Formula & Space group & System & Functional & Remark & Maximum zone-center phonon frequency (no LO-TO splitting) [cm⁻¹] & measured \\
\hline
lonsdaleite silicon & - & (11$\bar{2}$0) biaxial strain, ε = -1% & r2SCAN meta-GGA & without LO-TO splitting & 523 & unstrained Si (4-layer polytype, P63/mmc): highest zone-centre phonon 516 cm⁻¹ (powder, Raman at room temperature) \\
ZnBeSe$_2$ & R$\bar{3}$m, #166 & - & SG4 & without LO-TO splitting & 370 & - \\
Mo$_5$Ti & Cmmm, #65 & - & HSE06 hybrid DFT & without LO-TO splitting & 301 & - \\
NiV & P4/mmm, #123 & - & SOGGA11 & without LO-TO splitting & 254 & - \\
ZnYNS & R$\bar{3}$m, #166 & - & PET-OMat-S+D3(BJ) (machine-learned potential) & without LO-TO splitting & 444 & - \\
AuLaO$_2$ & R$\bar{3}$m, #166 & ε$_{biax}$ = +1.5% in the (0001) plane, all other strains zero & N12 & without LO-TO splitting & 607 & - \\
TaTl$_3$S$_4$ & I$\bar{4}$3m, #217 & - & DFT (PBEsol) & without LO-TO splitting & 421 & - \\
GeSi5N8 & F-43m & at 6 GPa & r2SCAN meta-GGA & without LO-TO splitting & 1015 & - \\
NiSn & Pmmn & - & PET-MAD-S 1.6 (machine-learned potential) & without LO-TO splitting & 236 & - \\
Ga$_2$Ba & Fd$\bar{3}$m, #227 & - & SevenNet-0 (machine-learned potential) & without LO-TO splitting & 79 & - \\
B8 aluminum arsenide & - & ε_[0001] = +2%, uniaxial & r2SCAN meta-GGA & without LO-TO splitting & 385 & unstrained AlAs (zinc blende, F-43m): highest zone-centre phonon 363 cm⁻¹ (Raman) \\
ordered Ga$_{0.5}$Al$_{0.5}$Sb & R3m, #160 & - & DFT (PBEsol) & without LO-TO splitting & 330 & - \\